First-principles data

DFT (PBEsol) run on trigonal Al2PAs (#156), (11-20) plane strained biaxially by -1.5% (remark: without LO-TO splitting) finished: highest zone-center phonon frequency = 466 cm-1
DFT (PBEsol) run on zinc-blende GaN (F-43m) finished: mean electron effective mass = 0.14 m_e; vs measured: electron mass = 0.15 m_e (zincblende, band edge)
r2SCAN meta-GGA run on rhombohedral BiNaSe2 (#166) finished: density = 6.033 g/cm³, mean distance to the nearest neighbour = 2.976 Å, lattice constant a = 4.197 Å, lattice constant c = 21.10 Å, mean distance from the Na site to its 6 nearest neighbours = 3.032 Å; vs measured: BiNaSe2 (NaCl type, disordered cations, Fm-3m): density = 6.4 g/cm³ (powder, pycnometer)
DFT-LDA run on B2 cobalt aluminide finished: density of states within about 0.2 eV of the Fermi level = 0.413 states/eV per atom, mean Fermi velocity = 2.968 10⁵ m/s
DFT (PBE) run on Al2In2BiAs2Sb (Pmm2), -1% uniaxial strain along [010] finished: lattice constant a = 4.451 Å, lattice constant b = 8.660 Å, lattice constant c = 6.290 Å, density = 5.233 g/cm³, mean distance to the nearest neighbour = 2.628 Å, shortest distance from Al to its first shell of neighbours = 2.546 Å
DFT (PBEsol) run on orthorhombic Ag7Au (#25) finished: calculated band gap = 0.00 eV
r2SCAN meta-GGA run on Pd2Ni2GeSi (P-6m2) finished: volume = 13.0 Å³/atom
r2SCAN meta-GGA run on monoclinic Cu5In3O4 (#5), (001) plane strained biaxially by +1% finished: volume = 16.6 Å³/atom
r2SCAN meta-GGA run on monoclinic TiZr6HfN8 (#10) finished: volume = 11.7 Å³/atom
PET-MAD-S 1.6 (machine-learned potential) run on aluminum arsenide finished: shear modulus (Hill average) = 40.01 GPa, Young's modulus (Hill average) = 100.4 GPa, energy relative to the P63/mmc structure = -322.4 meV/atom; vs measured: shear modulus = 42.4 GPa, Young's modulus = 116 GPa
LAK run on tetragonal YGdN2 (#123) finished: largest spin moment on one atom = 6.724 μB
DFT (PBEsol) run on Ga3B2N5 (I-4m2), +4.5% shear strain between [001] and [110] finished: mean electron effective mass = 0.44 m_e
CHGNet 0.3.0 (machine-learned potential) run on monoclinic W2CoMnO8 (#3), -2.25% uniaxial strain parallel to [001] finished: volume = 11.8 Å³/atom
DFT (PBE) run on rhombohedral CdAlInO4 (#160) (remark: without LO-TO splitting) finished: highest zone-center phonon frequency = 645 cm-1
DFT (PBEsol) run on tetragonal SnSiO4 (#109) finished: elastic constant C33 = 569.9 GPa, Poisson's ratio (Hill average) = 0.307, longitudinal speed of sound in a polycrystal = 7.685 km/s, transverse speed of sound in a polycrystal = 4.055 km/s, elastic Debye temperature = 625.6 K
r2SCAN+D3(BJ)-ATM run on rhombohedral Mo2Ta2O11 (#166), under an applied pressure of 2 GPa finished: volume = 14.7 Å³/atom
SevenNet-l3i5 (machine-learned potential) run on hexagonal molybdenum phosphide (remark: without LO-TO splitting) finished: highest zone-center phonon frequency = 370 cm-1; vs measured: highest zone-centre phonon = 409 cm⁻¹ (single crystal, Raman at room temperature)
r2SCAN meta-GGA run on tetragonal lithium metaaluminate (#92) finished: shear modulus (Hill average) = 54.68 GPa, Young's modulus (Hill average) = 138.9 GPa, elastic constant C11 = 145.9 GPa, elastic constant C12 = 74.43 GPa, elastic constant C13 = 72.23 GPa
DFT (PBE) run on NbAs (I41md), +2% biaxial strain in the (001) plane finished: energy relative to the unstrained cell = 13.03 meV/atom, mean in-plane stress, positive in tension = 5.557 GPa
r2SCAN meta-GGA run on hexagonal MoNbN2 (#187) finished: density of states within about 0.2 eV of the Fermi level = 0.456 states/eV per atom, mean Fermi velocity = 4.759 10⁵ m/s
DFT (PBEsol) run on monoclinic HZO (#11), (010) plane strained biaxially by -1.5% (remark: doubtful) finished: hole mass (harmonic mean over directions) = 1.649 m_e
DFT (PBEsol) run on monoclinic AlNiLi2O4 (#12), (001) plane strained biaxially by +3%, remaining dimensions unchanged finished: net magnetic moment = 0.12 μB/atom
MACE-MPA-0 (machine-learned potential) run on orthorhombic Fe3MoLi4P4 (#38) finished: formation energy = -0.60 eV/atom
DFT (PBE) run on rhombohedral Nb2Zr2HfO10 (#166), (0001) plane strained biaxially by -1% (remark: doubtful) finished: density of states within about 0.4 eV of the Fermi level = 0.514 states/eV per atom